Task: estimate the PBEsol result for a neutral In vacancy (site 1 of 2) in CoPd12In3 (P4/mmm) (32-atom cell).
Answer: average nearest-neighbor outward relaxation at the defect site -0.042 Å and displacement d_max of the most displaced host atom 0.073 Å

Task: estimate the r²SCAN result for substitutional As on the S site (site 6 of 8) in trigonal Ta₂WVS₈ (P3m1) (1 in 24).
Answer: density of states N(E) averaged over approximately EF ± 0.4 eV 0.384 states/eV per atom, spin polarization ratio near the Fermi energy -18.53 %, net spin magnetisation per cell 7.114 μ_B and maximum local spin moment 1.018 μ_B

Q: What does DSH give for a neutral O vacancy (site 1 of 5) in Ba2NiTe4O10Cl2 (P-1) (38-atom cell)?
A: The calculated largest energy gap near the Fermi level is 4.252 eV, the calculated gap between the highest occupied and lowest unoccupied levels is 4.252 eV, the net spin magnetisation per cell is 4 μ_B and the maximum local spin moment is 1.821 μ_B.

Q: What does HSE06 give for substitutional Ga on the Al site (site 1 of 4) in trigonal ordered Sr₀.₇₅Ca₀.₂₅Al₂ (P3m1) (1 in 24)?
A: The density of states N(E) averaged over approximately EF ± 0.4 eV is 0.409 states/eV per atom.

Q: What does HISS give for a (100) thin film of indium monophosphide (about 14 Å thick)?
A: The CBM depth below vacuum is 3.80 eV.

Task: estimate the optPBE-vdW result for the orthorhombic ScAgSe₂ (100) surface (P2₁2₁2₁) (9.9 Å film).
Answer: calculated direct band gap 0.962 eV

Task: estimate the rev-vdW-DF2 result for monoclinic CsRbAg₆Te₄ (C2/m).
Answer: V/N 36.7 A^3/atom

Task: estimate the PBEsol result for the orthorhombic FrPbBi (010) surface (Imm2) (7.2 Å film).
Answer: VBM depth below vacuum 3.41 eV

Task: estimate the HSE06 result for substitutional C on the N site (next to 2 Ga and 2 In) in tetragonal ordered In₀.₂₅Ga₀.₇₅N (P-4m2) (1 in 16).
Answer: calculated largest energy gap near the Fermi level 1.305 eV and calculated gap between the highest occupied and lowest unoccupied levels 0.000 eV
As measured, In0.25Ga0.75N (alloy, wurtzite, P63mc) has a band gap of 2.71 eV (film, spectroscopic ellipsometry).

Task: estimate the HSE12s result for trigonal BaSrAg₂Zn₂ (P-3m1).
Answer: density of states N(E) averaged over approximately EF ± 0.4 eV 0.607 states/eV per atom

Q: What does PBEsol give for the (010) surface of Ba4Sr3Ca2 (C2/m) (10.0 Å film)?
A: The density of states N(E) averaged over approximately EF ± 0.2 eV is 1.389 states/eV per atom.

Q: What does HSE06 give for the hexagonal PtPd₅ (11-20) surface (P-6m2) (6.8 Å film)?
A: The calculated bandgap is 0.00 eV.

Q: What does RS-DDH give for monoclinic NaLi₂AgIn₂Ga₂S₈ (C2)?
A: The calculated bandgap is 3.21 eV.

Task: estimate the HSE12s result for the rhombohedral Sc₄RhInGa₂ (10-10) surface (R-3m) (5.5 Å film) (remark: doubtful: it includes the strain energy of another functional's geometry).
Answer: E_surf 1.32 J/m2

Q: What does LDA give for a 2D slab of monoclinic ZrPt₂Se₄Te₂ (Cm) (1 layer) (remark: doubtful: it includes the strain energy of another functional's geometry)?
A: The E_form is -0.55 eV atom⁻¹.

Q: What does SevenNet-l3i5 (machine-learned potential) give for orthorhombic La₂CuSn₆ (Amm2)?
A: The lowest zone-centre optic mode frequency (negative when imaginary) is -38.85 cm⁻¹.